(100)-oriented CuMgInTe3 surface (Cm, monoclinic) / r2SCAN+rVV10 (remark: may be polar) / surface energy γ: 0.5 J/m^2
Cs2MoTeF12 (P1, triclinic) / hybrid DFT (HSE06) / calculated minimum vertical gap between the valence and conduction bands: 3.04 eV
barium diselenide (BaSe2) (Pa-3, cubic) / r2SCAN+rVV10 / volume: 37 A^3/atom; vs measured: BaSe2 (C2/c): volume = 33.10 Å³/atom (diffraction)
FeAuSe2 (Pna21, orthorhombic) / hybrid DFT (HSE06) / calculated bandgap: 1.4 eV
plattnerite (plumbic oxide) / hybrid DFT (HSE06) / net magnetic moment μ: 0.0 μB/atom
AcN2 (C2/c) / DFT (r2SCAN) / G: 43 GPa / modulus of elasticity: 113 GPa
Nb2CSe2 (P-3m1, trigonal) / r2SCAN+rVV10 / volume: 17 A^3/atom
(101)-oriented HfGa2Al surface (I4/mmm, tetragonal) / DFT (r2SCAN) / work function: 4.3 eV